Calculations on MgIn$_2$Sn$_2$ [P4/mbm, #127] with DFT-r2SCAN yield an average volume per atom of 27.1 Å³ per atom.
Calculations on MoPt$_{14}$Zn [P4/mmm, #123] with DFT-r2SCAN yield an average volume per atom of 15.1 Å³ per atom.
Calculations on CaCuP$_2$O$_7$ [P-1, #2] with r2SCAN+U yield an average volume per atom of 11.5 Å³ per atom. In experiments on CaCuP2O7 (P21/c), the volume is 11.77 Å³/atom (diffraction).
Calculations on Ba$_2$Mg$_3$Ag$_2$ [C2/m, #12] with DFT-r2SCAN yield an average volume per atom of 30.0 Å³ per atom.
Calculations on Y$_2$Pd$_3$PtGe$_4$ [P-4m2, #115] with DFT-r2SCAN yield an average volume per atom of 18.3 Å³ per atom.
Calculations on FeOs2Be3 [P63/mmc] with DFT-r2SCAN yield an average volume per atom of 10.1 Å³ per atom.
With DFT-r2SCAN, we obtain for AcB$_2$O$_4$Br [P-1, #2] an average volume per atom of 15.0 Å³ per atom.
Calculations on SrScSb [I4/mmm, #139] with r2SCAN+rVV10 yield an average volume per atom of 30.0 Å³ per atom.
Calculations on Tl$_3$AmS$_3$ [P2$_1$/m, #11] with r2SCAN+rVV10 yield an average volume per atom of 29.1 Å³ per atom.
Calculations on Sc3PtGe3 [C2/m] with DFT-r2SCAN yield an average volume per atom of 18.5 Å³ per atom.
With DFT-r2SCAN, we obtain for ordered Fe$_7$Ga$_{0.5}$Al$_{0.5}$ [Cmmm, #65] an average volume per atom of 11.9 Å³ per atom.
Calculations on Rb$_3$SmTm$_2$S$_6$ [C2/m, #12] with r2SCAN+rVV10 yield an average volume per atom of 26.8 Å³ per atom.
With DFT-r2SCAN, we obtain for Li$_3$Ni$_3$Sn$_2$ [R3m, #160] an average volume per atom of 13.7 Å³ per atom.
Calculations on CaUBr$_6$ [C2/c, #15] with r2SCAN+rVV10 yield an average volume per atom of 35.4 Å³ per atom.
With r2SCAN+rVV10, we obtain for C$_{16}$H$_{22}$Br$_6$F$_2$N$_2$Sn [P-1, #2] an average volume per atom of 12.2 Å³ per atom. Experimentally, it has a volume of 12.91 Å³/atom (296 K, diffraction).
Calculations on antiperovskite FeCo$_3$N with DFT-r2SCAN yield an average volume per atom of 10.3 Å³ per atom.